SnSSe (space group P2/m), +3% uniaxial strain along [001], other dimensions held
functional: B3LYP
theoretical bandgap energy: 1.72 eV
experimental value: SnSSe (alloy, P-3m1): band gap = 1.59 eV (nanostructure, diffuse reflectance)

zinc-blende HgSe (space group F-43m), +2.4% biaxial strain in the (111) plane, other dimensions held
functional: r2SCAN
lowest optical phonon frequency at Γ (imaginary shown as negative): 99.32 1/cm

NiHgAl4 (space group R-3m), -3% biaxial strain in the (0001) plane
functional: PBEsol
volume per atom: 16.9 A^3/atom

W2TeO9 (space group Cmmm), -1.2% uniaxial strain along [001]
functional: PBEsol
strain energy per atom: 4.204 meV/atom
uniaxial tensile stress (negative in compression): -7.283 GPa

alpha-silicon nitride (space group P31c), +1.5% uniaxial strain along [1-100], other dimensions held
functional: PBEsol
average electron effective mass: 0.70 m0
experimental value: Si3N4 (amorphous): electron mass = 0.5 m_e (film, approximate value)

Zn2HfSnO6 (space group R3), at 8 GPa
functional: HSE06@PBE
theoretical smallest direct gap: 4.853 eV

VSiC2 (space group P63mc)
functional: r2SCAN
density ρ: 3.917 g/cc
mean nearest-neighbour (NN) spacing: 1.905 Å
cell length a: 3.100 Å
lattice parameter c: 10.50 Å
average of the 4 shortest interatomic distances from the V site: 1.955 Å

CoNi4Si10 (space group R-3m), -1% uniaxial strain along [0001]
functional: PBE
volume per atom: 13.2 A^3/atom

antifluorite sodium selenide
functional: LDA
average electron effective mass: 0.22 m0

HfMo2Nb2N5 (space group I4mm)
functional: SevenNet-l3i5 (machine-learned potential)
volume per atom: 10.9 A^3/atom

IrSi (space group P213)
functional: vdW-DF-C09
ΔEf: -0.65 eV atom⁻¹
experimental value: IrSi (Pnma): formation enthalpy = -134 kJ/mol, or -0.694 eV/atom (298 K)

nickel oxide (NiO) (space group R-3m), -1.5% biaxial strain in the (0001) plane
functional: AM05
magnetization M: 0.00 Bohr magnetons per atom

titanium dioxide(B)
functional: LDA
remark: doubtful
mh* (harmonic average over directions): 3.750 m0
experimental value: TiO2 (anatase, I41/amd): hole mass = 0.8 m_e (298 K)

In2GaN2Sb (space group P3m1)
functional: PBEsol
density ρ: 6.781 g/cc
mean nearest-neighbour (NN) spacing: 2.167 Å
cell length a: 3.291 Å
lattice parameter c: 11.73 Å
average of the 4 shortest interatomic distances from the N site: 2.050 Å

In3GaO6 (space group R-3), R-3 order with 12% unlike pairs
functional: SevenNet-0+D3(BJ) (machine-learned potential)
energy relative to the ordered R3 structure: 4.326 meV/atom

Na2CoGaF7 (space group Imma)
functional: PBE+U
maximum local spin moment: 2.800 Bohr magnetons

Cd6SSe2Te3 (space group P3m1)
functional: PBEsol
volume per atom: 30.5 A^3/atom

chromium(II) oxide (CrO) (space group P42/mmc)
functional: LDA+U
magnetization M: 0.00 Bohr magnetons per atom

CdMnO2 (space group R-3m), at 15 GPa
functional: r2SCAN
remark: doubtful
D(E) averaged from about 0.2 eV below to about 0.2 eV above EF: 0.070 states/eV per atom
spin polarization P close to the Fermi level: 87.52 %

Ru2IrNiSi8 (space group P2/m), +0.5% biaxial strain in the (001) plane
functional: r2SCAN
longest Si–X distance (X = first-shell neighbor): 2.957 Å
perpendicular strain ε⊥ along the (001) normal: -0.669 %

Hg4SeTe3 (space group R3m), -4.5% biaxial strain in the (0001) plane
functional: MACE-MPA-0 (machine-learned potential)
strain energy per atom: 34.05 meV/atom
average in-plane stress (tensile positive): -3.524 GPa

θ-tantalum nitride, -3% biaxial strain in the (0001) plane
functional: PBEsol
D(E) averaged from about 0.2 eV below to about 0.2 eV above EF: 0.031 states/eV per atom
strain energy per atom: 53.56 meV/atom
average in-plane stress (tensile positive): -28.05 GPa

baddeleyite-type hafnium oxide, -2% biaxial strain in the (001) plane
functional: PBE
remark: doubtful
mh* (harmonic average over directions): 3.008 m0
strain energy per atom: 12.41 meV/atom

SrPbTi2O6 (space group P4/mmm), -2% biaxial strain in the (001) plane
functional: r2SCAN
cell length a: 3.842 Å
lattice parameter c: 7.967 Å
density ρ: 6.872 g/cc
mean nearest-neighbour (NN) spacing: 2.094 Å
minimum first-shell coordination distance d_min of Sr: 2.716 Å
longest Sr–X distance (X = first-shell neighbor): 2.735 Å

α-NiS (space group P63/mmc), +1% biaxial strain in the (0001) plane
functional: RPBE
volume per atom: 13.8 A^3/atom
experimental value: unstrained NiS (P63/mmc): volume = 13.60 Å³/atom (diffraction)

InB2N3 (space group Cmc21), +1.5% biaxial strain in the (100) plane, other dimensions held
functional: PBE0@PBE
theoretical bandgap energy: 2.39 eV

InGa6AlN8 (space group P-42m), +2.4% biaxial strain in the (001) plane
functional: HSE06@PBE
theoretical smallest direct gap: 2.335 eV

alpha-platinum dioxide (space group P63mc), -3% uniaxial strain along [1-100], other dimensions held
functional: rev-vdW-DF2
theoretical smallest direct gap: 1.858 eV

Ru7Pt (space group Im-3m)
functional: PBE
spin polarization P close to the Fermi level: 3.67 %
maximum local spin moment: 0.827 Bohr magnetons

Sr2TiSnO6 (space group I4/m)
functional: HSE06
theoretical bandgap energy: 4.73 eV

BiRuSc2O6 (space group R3), on the lattice of BiRuFe2O6
functional: PBE
D(E) averaged from about 0.2 eV below to about 0.2 eV above EF: 0.431 states/eV per atom
spin polarization P close to the Fermi level: -94.84 %
maximum local spin moment: 0.751 Bohr magnetons

GeAs2STe3 (space group Imm2)
functional: PBE
cell length a: 5.715 Å
lattice constant b: 5.749 Å
lattice parameter c: 11.85 Å
density ρ: 5.437 g/cc
mean nearest-neighbour (NN) spacing: 2.572 Å
minimum first-shell coordination distance d_min of S: 2.327 Å